First-principles data

crystal  symmetry  system  measured  method  result
monoclinic ordered ZnHf0.5Zr0.5N2  P2/m, no. 10  -  -  PET-MAD-S 1.6 (machine-learned potential)  B0 197 GPa
triclinic C4Cl4S3  P-1, no. 2  under 2 GPa pressure  C4Cl4S3 (P-1) at ambient pressure: volume 21.18 Å³/atom (180 K, diffraction)  HSE06+D3  average volume per atom 19.1 Å³/atom
monoclinic PdSe3Si  C2/m, no. 12  +2% [100] uniaxial strain  -  r²SCAN+rVV10  average volume per atom 24.2 Å³/atom
MgPb3S3Se  Pmmm  -  -  HSE03  theoretical smallest direct gap 0.460 eV